Computed values

LiReO4 in P2/c by r2SCAN meta-GGA -> volume per atom 11 Å^3/atom; vs expt.: LiReO4 (P-1): volume 14.47 Å³/atom (diffraction)
YZnPO in R-3m by r2SCAN meta-GGA -> electron density-of-states effective mass 2.862 m_0, lightest principal electron mass 0.744 m_0, effective electron mass m$_n$* in the direction of largest mass 1.301 m_0, CB to CB+1 separation ΔE at the CBM k-point 1.04 eV, density of states effective mass of holes m$_{dh}$ 1.357 m_0, effective hole mass m$_h$* along the direction of smallest mass 0.342 m_0
In$_2$Ti$_4$BC in P-3m1 by r2SCAN meta-GGA -> magnetic moment per atom 0.0 μB per atom
Na$_6$Nb$_3$SbO$_{28}$P$_6$ in P1 by HSE06 hybrid DFT -> calculated minimum direct band gap 3.92 eV, bandgap calculated with spin–orbit coupling (SOC) 3.92 eV
Bi$_4$Ba$_3$RbO$_{12}$ in R-3c by r2SCAN meta-GGA -> smallest principal value of ħω_p 3.61 eV, flat-surface absorptance averaged over the solar spectrum 53 %, plasmonic quality factor −ε$_1$/ε$_2$ at 633 nm 0.00, spectral reflectance at 633 nm 1 %, visible light transmittance of a film 10 nm thick 90 %, polarization-dependent reflectance difference (633 nm) 0 points
Mn$_2$Li$_7$O$_6$F$_3$ in C2/m by r2SCAN+U -> volume per atom 8 Å^3/atom
sulvanite-type TaCu$_3$S$_4$ by r2SCAN meta-GGA -> electron effective mass 1.26 m_0
PdY$_2$BaO$_5$ in P4/mbm by r2SCAN meta-GGA -> κ$_L$ (avg., isotopically pure, 300 K, r2SCAN-BTE) 3.23 W/(m·K), 4-phonon to total scattering rate ratio for heat-carrying modes (phonon BTE, r2SCAN, 300 K) 10 %